DFT results

Task: estimate the PBEsol result for Rb2Sn2O5 (P4/mmm).
Answer: atomic volume 16.2 Å³/atom

Task: estimate the PBE result for Co2FeSi (Fm-3m).
Answer: atomic volume 11.1 Å³/atom

Task: estimate the LDA result for SnGe3Se2Te2 (Pm).
Answer: lowest zone-centre optic mode frequency (negative when imaginary) 23.24 cm⁻¹

Q: What does r2SCAN give for ScInO3 (R-3c)?
A: The theoretical E_g^dir is 2.407 eV.

Q: What does PBE give for Tb3Co11B4 (P6/mmm) (remark: 4f levels left out)?
A: The theoretical E_g sampled on the k-grid (possibly larger than the full-zone gap, set to 0 when less than 0.1 eV) is 0.00 eV.

Q: What does r2SCAN give for trigonal Te (P3_121)?
A: The theoretical band gap is 0.56 eV.
Experiment gives it a band gap of 0.34 eV (hexagonal).

Q: What does PBE give for TiMoN2 (Pmm2)?
A: The atomic volume is 9.9 Å³/atom.

Task: estimate the rVV10 result for PdSe2 (Pa-3).
Answer: DOS within ~0.4 eV of E_F 0.584 states/eV per atom

Q: What does PBE give for Ti2SiGe (Pmmm)?
A: The atomic volume is 15.4 Å³/atom.

Task: estimate the PBE0 result for SnSi3 (P3m1).
Answer: theoretical band gap 1.23 eV

Task: estimate the r2SCAN+rVV10 result for PbCl2 (P3m1).
Answer: crystallographic density D_x 5.081 g/cm3, average nearest-neighbour interatomic distance 2.910 Å, lattice parameter a 4.385 Å, lattice constant c 16.37 Å and mean bond length between the Cl site and its 3 nearest neighbours 2.912 Å
Measurements on PbCl2 (cotunnite, Pnma) find a density of 5.8 g/cm³.

Task: estimate the GW (G0W0@LDA) result for MoSeTe (P-6m2) (+3.6% biaxial strain in the (0001) plane) (remark: doubtful: the step to a band edge, which was taken from another method's bands, may not hold here).
Answer: theoretical band gap 0.17 eV

Task: estimate the LDA result for Y2O3 (P2_1/m) ((010) biaxial strain, ε = +1.5%).
Answer: hole effective mass (harmonic mean over directions) 1.187 m_e, strain energy E_s 6.691 meV atom⁻¹ and average in-plane stress (σ_xx + σ_yy)/2 (tensile > 0) 5.376 GPa

Q: What does rev-vdW-DF2 give for ordered Sn0.4Ge0.6Se (C2/m) ((001) biaxial strain, ε = -1%)?
A: The strain energy E_s is 1.736 meV atom⁻¹ and the average in-plane stress (σ_xx + σ_yy)/2 (tensile > 0) is -1.109 GPa.

Task: estimate the PBE+U result for V7FeO12 (Cm).
Answer: atomic volume 10.8 Å³/atom

Task: estimate the MACE-MPA-0 (machine-learned potential) result for coesite (SiO2) (-4.5% (001) biaxial strain, out-of-plane dimension fixed) (remark: without LO-TO splitting).
Answer: top zone-centre optical mode 1311 cm⁻¹
In the lab, unstrained SiO2 (rutile (stishovite), P42/mnm) shows a highest zone-centre phonon of 967 cm⁻¹ (Raman scattering).

Task: estimate the PBEsol result for MnP-type NiSi (Pnma) (+2.4% biaxial strain in the (001) plane).
Answer: atomic volume 12.1 Å³/atom
In experiments on unstrained NiSi (Pnma), the volume is 12.09 Å³/atom (diffraction).

Task: estimate the GLLB-SC result for AsTaO4 (Cmmm) (under 1.5 GPa).
Answer: hole effective mass (harmonic mean over directions) 1.686 m_e

Task: estimate the PW91 result for Ta2Nb2WSi5 (R-3m).
Answer: theoretical band gap 0.00 eV

Q: What does rev-vdW-DF2 give for a free-standing 2D crystal of ordered GeSe0.5Te0.5?
A: The hole effective mass (harmonic mean over directions) is 0.125 m_e.

Task: estimate the MACE-MPA-0 (machine-learned potential) result for ordered Sn0.25Si0.25Ge0.5O2 (P-1).
Answer: ΔH_f -1.98 eV per atom

Task: estimate the PBE+D3(BJ) result for B1 KBr (under 4 GPa).
Answer: CBM effective mass 0.35 m_e
As measured, KBr (Fm-3m) at ambient pressure has an electron mass of 0.7 m_e (polaron, cyclotron resonance).

Task: estimate the LDA result for ScB3N4 (Pmm2) (remark: doubtful: it includes the strain energy of another functional's geometry).
Answer: ΔH_f -0.77 eV per atom

Q: What does MACE-MPA-0 (machine-learned potential) give for ordered EuZr0.5Ti0.5O3 (P4/mmm)?
A: The ΔH_f is -3.28 eV per atom.

Q: What does PBE give for kesterite Cu2ZnSnSe4 (I-4) (-3% uniaxial strain along [001])?
A: The strain energy E_s is 2.869 meV atom⁻¹ and the σ (uniaxial, tension positive) is -1.197 GPa.

Task: estimate the MACE-MPA-0 (machine-learned potential) result for RhCo (P-6m2).
Answer: atomic volume 12.9 Å³/atom

Task: estimate the PET-MAD-S 1.6 (machine-learned potential) result for NbMoN2 (P-3m1).
Answer: lowest zone-centre optic mode frequency (negative when imaginary) 162.7 cm⁻¹

Task: estimate the PBE result for Ru4Pt (I4/mmm) (remark: without LO-TO splitting).
Answer: top zone-centre optical mode 232 cm⁻¹

Task: estimate the PBE+D3(BJ) result for Ga3Se2S (Cm).
Answer: average nearest-neighbour interatomic distance 2.406 Å, lattice parameter a 18.99 Å, cell length b 3.714 Å, lattice constant c 8.991 Å, β (conventional cell) 117.3 deg and mean bond length between the Ga site and its 4 nearest neighbours 2.435 Å

Q: What does r2SCAN give for CsLiCoF4 (P4/mmm)?
A: The atomic volume is 16.0 Å³/atom.

Task: estimate the r2SCAN result for HfPtSn (F-43m).
Answer: theoretical band gap 1.06 eV

Task: estimate the PBE result for Y2GeSiO7 (Cm) (ε_[001] = -1.5%, uniaxial).
Answer: atomic volume 13.9 Å³/atom